First-principles data

Calculations on hexagonal lanthanum silver copper silicide La2AgCuSi2 (space group P-6m2) with SCAN yield a formation energy of -0.64 eV per atom.
Calculations on tetragonal Ir-Pt-Ni-Al compound IrPtNiAl3 (space group P4mm) with DFT (LDA) (remark: doubtful: it includes the strain energy of another functional's geometry) yield a formation energy of -0.84 eV per atom.
Calculations on RuAl (space group P4/mmm) with OFR2 yield a formation energy of -0.64 eV per atom. Measurements on RuAl (Pm-3m) find a formation enthalpy of -124 kJ/mol (give or take 0.017, by direct synthesis calorimetry).
Calculations on hexagonal magnesium strontium bromide Mg2SrBr6 (space group P-62m) with LAK (remark: doubtful: it includes the strain energy of another functional's geometry) yield a formation energy of -1.80 eV per atom.
Calculations on orthorhombic Ga3AsN2 (space group Cmc2_1) with r2SCAN+rVV10 yield a formation energy of -0.44 eV per atom.
Calculations on hexagonal zirconium niobium aluminum carbide ZrNbAlC (space group P-6m2) with TPSS yield a formation energy of -0.68 eV per atom.
Calculations on trigonal titanium niobium vanadium nitride Ti2Nb2VN5 (space group P3m1) with WC (remark: doubtful: it includes the strain energy of another functional's geometry) yield a formation energy of -1.43 eV per atom.
Calculations on triclinic InNaP2Se3S3 (space group P1) with rVV10 yield a formation energy of -0.51 eV per atom.
Calculations on hexagonal MoWS2Se2 (space group P-6m2) with rVV10 yield a formation energy of -0.73 eV per atom.
With r2SCAN+D3(BJ), we obtain for orthorhombic Sr2ZnAsBi (space group Cmc2_1) (remark: doubtful: it includes the strain energy of another functional's geometry) a formation energy of -1.00 eV per atom.
Calculations on Zn2ZrTiO6 (space group R3) with DFT-r2SCAN yield a formation energy of -2.71 eV per atom.
With DFT-r2SCAN, we obtain for MgCd2ZnSe4 (space group R3m) a formation energy of -0.94 eV per atom.
With DFT-PBEsol, we obtain for tetragonal AgNaPo (space group P4/nmm) a formation energy of -0.38 eV per atom.
With DFT-r2SCAN, we obtain for tetragonal Hf2CO (space group I4_1/amd) a formation energy of -1.88 eV per atom.
Calculations on hexagonal tungsten molybdenum vanadium carbide WMoVC3 (space group P-6) with RPA@r2SCAN yield a formation energy of -0.14 eV per atom.
With rev-vdW-DF2, we obtain for LaAg3Al2 (space group P6/mmm) a formation energy of -0.26 eV per atom.
Calculations on rhombohedral magnesium indium titanium oxide MgIn2TiO6 (space group R3) with BEEF-vdW yield a formation energy of -2.27 eV per atom.
With r2SCAN+rVV10, we obtain for Ca2RhN2 (space group I4/mmm) a formation energy of -0.78 eV per atom.
Calculations on rhombohedral magnesium cadmium sulfide Mg3Cd5S8 (space group R3m) with PET-MAD-S 1.6 (machine-learned potential) yield a formation energy of -1.14 eV per atom.
Calculations on cubic barium gold arsenide Ba2AuAs (space group Fm-3m) with PBEsol+D3 yield a formation energy of -0.99 eV per atom.
Calculations on CaB2GeO6 (space group R-3) with DFT (LDA) yield a formation energy of -2.76 eV per atom.
Calculations on V6ZnSb (space group Pm-3) with PET-OMat-S (machine-learned potential) yield a formation energy of -0.05 eV per atom.
With DFT-PBEsol, we obtain for rhombohedral magnesium lanthanum iron sulfide MgLa2FeS6 (space group R-3) a formation energy of -1.43 eV per atom.
Calculations on trigonal Mn3HgSe3Te (space group P3m1) with DFT-r2SCAN (remark: not the ground state) yield a formation energy of -0.67 eV per atom.
With OFR2, we obtain for Sr2NiAl2Ga (space group P-6m2) a formation energy of -0.30 eV per atom.
Calculations on rhombohedral Al2In2Sb3As (space group R3m) with rSCAN (remark: doubtful: it includes the strain energy of another functional's geometry) yield a formation energy of -0.29 eV per atom.
Calculations on triclinic InTlH2S2 (space group P-1) with DFT (LDA) (remark: doubtful: it includes the strain energy of another functional's geometry) yield a formation energy of -0.26 eV per atom.
Calculations on tetragonal beryllium cadmium mercury telluride Be2CdHgTe4 (space group I-4) with WC (remark: doubtful: it includes the strain energy of another functional's geometry) yield a formation energy of -0.30 eV per atom.
With DFT (LDA), we obtain for tetragonal silver indium gallium telluride Ag2InGaTe4 (space group I-42m) a formation energy of -0.12 eV per atom.
Calculations on Li4CuNCl2 (space group Immm) with DFT-HSE06 (remark: doubtful: it includes the strain energy of another functional's geometry) yield a formation energy of -1.12 eV per atom.
With r2SCAN-L, we obtain for cubic zirconium cobalt arsenide ZrCoAs (space group F-43m) a formation energy of -0.87 eV per atom.
Calculations on monoclinic Cu-Ni compound Cu3Ni2 (space group C2/m) with DFT-HSE06 yield a formation energy of 0.16 eV per atom.